Simulation summary

DFT (PBE) run on K₆NaCrAs₄ (space group Pmn2₁, No. 31) finished: magnetic moment per atom = 0.08 μB/atom
SevenNet-0+D3(BJ) (machine-learned potential) run on Na₃AlCSe (space group Ima2, No. 46) finished: atomic volume = 18.3 Å3/atom
DFT-LDA run on Sn₃S₅Se (space group P3m1, No. 156) finished: E_f = -0.46 eV atom⁻¹
rSCAN run on TiO₂ (space group P6₂22, No. 180) finished: atomic volume = 19.7 Å3/atom; vs experiment: TiO2 (P42/mnm): volume 10.41 Å³/atom (diffraction)
rev-vdW-DF2 run on PbSrTi₂O₆ (space group P4/mmm, No. 123), +1.5% shear strain between [110] and [001] finished: calculated lowest direct bandgap = 1.967 eV
PBE0@PBE run on In4Se3S (space group P3m1) finished: calculated lowest direct bandgap = 1.657 eV
DFT (PBEsol) run on breithauptite (NiSb) (space group P6₃/mmc, No. 194), started as P63/mmc finished: Debye temperature from elastic constants = 328.0 K
GFN1-xTB (tight binding) run on Co₃Ni₅Si₈ (space group Pm, No. 6), -1% uniaxial strain along [001] finished: atomic volume = 13.1 Å3/atom
DFT (PBE) run on AuPtCd₂Pb₂ (space group F222, No. 22) finished: atomic volume = 23.4 Å3/atom
r2SCAN meta-GGA run on Pt2Ni6GeSi7 (space group Pm) finished: atomic volume = 12.9 Å3/atom
PET-OMat-S (machine-learned potential) run on TiN (space group Fm3̄m, No. 225), on the lattice of ZrN (remark: without LO-TO splitting) finished: maximum zone-center phonon frequency (no LO-TO splitting) = 252 cm-1
PET-OMat-S (machine-learned potential) run on PbGe₃Te₄ (space group Cm, No. 8) finished: atomic volume = 30.4 Å3/atom
PET-OMAD-S (machine-learned potential) run on MgNi₂AgGe₂ (space group Pmn2₁, No. 31), +2.25% shear strain between [100] and [010] finished: strain energy = 0.211 meV atom⁻¹, shear stress = 0.205 GPa
WC run on Ge3Si3N8 (space group Pm) finished: E_f = -0.78 eV atom⁻¹
PET-OMat-S (machine-learned potential) run on HgZn5Se2Te4 (space group P3m1) finished: E_f = -0.46 eV atom⁻¹
DFT (PBE) run on RuCo4Si10 (space group C2/m), -0.75% uniaxial strain along [010] finished: longest Co bond length in the first coordination shell = 2.391 Å, mean lateral strain ε_lat = 0.279 %